Computed values

| Crystal | Space group | System | expt. | Method | Remark | Result |
|---|---|---|---|---|---|---|
| SrMg₂FeH₈ (101̄0) | P3̄m1, No. 164 | 3.9 Å film | - | PBE | doubtful | surface formation energy 0.49 J/m2 |
| Sn₂Sb₂Se₅ | Cm, No. 8 | - | Sn2Sb2Se5 (phase not stated): formation enthalpy -338.6 kJ/mol (298 K, EMF) | WC | - | ΔHf -0.33 eV per atom |
| CsCl-type GdZn (110) | - | 5.0 Å film | - | SevenNet-l3i5 (machine-learned potential) | - | surface formation energy 0.61 J/m2 |
| Ge₂BiSbTeSe₄ | Cm, No. 8 | - | - | PBEsol | - | ΔHf -0.20 eV per atom |
| Li2InGaO4 | P-3m1 | - | - | PBE | - | largest normal-mode wavenumber at the simulation cell's Brillouin-zone center 904.5 cm^-1 |
| Hf₃CN₂ | P3̄m1, No. 164 | neutral Hf-site vacancy (V_Hf) (next to 6 N), 24-atom cell | - | optB88-vdW | - | N(E) within ~0.4 eV of EF 0.164 states/eV per atom |
| aluminum nitride (AlN) | - | film with its surfaces parallel to the (110) planes, about 9 Å thick | - | PBE0@PBE | - | computed band gap 2.98 eV |
| TaSiC2 | R3m | (11-20) surface, 4.8 Å film | - | PBEsol | - | average distance from each atom to its closest neighbor 1.888 Å; film thickness (nucleus to nucleus) 3.369 Å; shortest interatomic distance 1.812 Å |
| chromium sulfide bromide (CrSBr) | Pmmn, No. 59 | - | saturation moment per atom 0.9167 μB (orthorhombic layered van der Waals, single crystal, in a saturating field, magnetization) | HSE03 | - | net spin moment 1.00 μB per atom |
| Bi4Se4IBr3 | Pm | - | - | rev-vdW-DF2 | - | volume 31.8 A^3/atom |
| Pt₂GeSi | - | film with its surfaces parallel to the (100) planes, about 7 Å thick ({110} on the underlying tetragonal axes) | - | PBEsol | doubtful | WF 5.01 eV |
| Ba₂SrCaTi₄O₁₂ | I4/mmm, No. 139 | - | - | MACE-MPA-0 (machine-learned potential) | doubtful: the cell and its end members may not have kept one structure | mixing enthalpy with respect to P4/mmm BaSrTi₂O₆ and P4/mmm BaCaTi₂O₆ -0.077 meV per atom |